First-principles data

AgCu2Al4 (No. 166), neutral silver monovacancy (VAg), 28-site supercell, all Δμ = 0 relative to the elemental phases / r2SCAN / formation energy E_f 0.83 eV
La6CO5 (No. 12), neutral lanthanum monovacancy (VLa) (site 1 of 2), supercell size: 36 atoms / PBEsol / average DOS within approximately ±0.4 eV of the Fermi level 0.340 states/eV per atom
SrAgBi (No. 216) / BLYP / mean atomic volume 33.5 Å³ per atom [experiment: SrAgBi (P63/mmc): volume 29.10 Å³/atom (diffraction)]
(101) YB2C2 surface (No. 140), film thickness 12.7 Å / r2SCAN / WF 3.08 eV
Si3C2Ge (No. 31) / PBEsol / average DOS within approximately ±0.4 eV of the Fermi level 0.138 states/eV per atom
(110) Zr2NbPd surface (No. 123), film thickness 7.1 Å / r2SCAN+SOC / average DOS within approximately ±0.2 eV of the Fermi level 1.511 states/eV per atom
CsRbAu2 (Fm-3m), Ba substituting for Cs, 1 in 8 / r2SCAN / lattice parameter a 8.352 angstrom / average bond length at the dopant site (8 nearest neighbors) 3.322 angstrom / change in average atomic volume -1.319 %
ZrNb2Al (No. 123) / r2SCAN / lattice parameter a 4.022 angstrom / cell length c 4.606 angstrom
δ′-SrSiO3 (P21/c), H substituting for O (site 3 of 6), 1 in 24 / r2SCAN / net spin magnetic moment per cell 1 μ_B / largest local spin magnetic moment μ_spin 0.098 μ_B
(101) Ba4CaF10 surface (No. 87), film thickness 10.2 Å / HISS+SOC / calculated bandgap energy 8.31 eV
Pt2Se3Te (Pm) / rVV10 / average DOS within approximately ±0.4 eV of the Fermi level 0.349 states/eV per atom
La3CoAl3Sn2 (P-62m) / HSE06 (remark: doubtful: it includes the strain energy of another functional's geometry) / formation enthalpy -0.59 eV/atom
(110) Ti5WCo4 surface (No. 123), film thickness 4.3 Å / r2SCAN / average nearest-neighbor distance 2.376 angstrom / slab thickness between the outermost nuclei 2.411 angstrom / minimum interatomic distance 2.345 angstrom
Ir7SbSi10 (P1), far pair / LAK (remark: doubtful: the cells may differ in a second way, such as a distortion that only some of them made, so their differences needn't come from the stated change) / average DOS within approximately ±0.4 eV of the Fermi level 0.214 states/eV per atom
(10-10) Mg4AuZn3 surface (No. 166), film thickness 4.0 Å / r2SCAN (remark: doubtful) / average DOS within approximately ±0.2 eV of the Fermi level 0.375 states/eV per atom
ThMn12 (No. 139), iron incorporated on the manganese sublattice (FeMn) (14-fold site), 1 out of 24 / PBEsol (remark: doubtful: the cells may be in different spin or electronic states, so their differences needn't come from the stated change) / average DOS within approximately ±0.4 eV of the Fermi level 1.383 states/eV per atom / spin polarization P close to the Fermi level -1.05 % / net spin magnetic moment per cell 0.588 μ_B / largest local spin magnetic moment μ_spin 1.361 μ_B
CaPdF5 (No. 15), oxygen incorporated on the fluorine sublattice (OF) (site 1 of 3), x_O = 3.33% / r2SCAN (remark: doubtful: the cells may be in different spin or electronic states, so their differences needn't come from the stated change) / average bond length at the dopant site (3 nearest neighbors) 2.104 angstrom / change in average atomic volume -0.829 %
BaCa3Ge2 (Pmc21) / r2SCAN / mean atomic volume 30.8 Å³ per atom
(001) VNbO4 surface (No. 13), film thickness 7.5 Å / HSE06 / electron affinity (EA) 3.77 eV
Ga4N3As (No. 6), neutral nitrogen monovacancy (VN) (site 4 of 6), supercell size: 32 atoms / WC / average DOS within approximately ±0.4 eV of the Fermi level 0.116 states/eV per atom
(110) Hf3Nb2C3N2 surface (No. 139), film thickness 9.0 Å / PBEsol / WF 3.11 eV
UFe2B6 (No. 71) / PBEsol / lattice parameter a 3.093 angstrom / b-axis lattice constant 6.027 angstrom / cell length c 8.162 angstrom [experiment: a = 3.137, b = 6.181, c = 8.225 Å (single crystal, single-crystal X-ray diffraction, on the paper's own axes)]
V3RuTe6 (R-3) / r2SCAN (remark: not the ground state) / mean atomic volume 24.1 Å³ per atom
LaCoC2 (No. 38) / LDA / average DOS within approximately ±0.4 eV of the Fermi level 0.462 states/eV per atom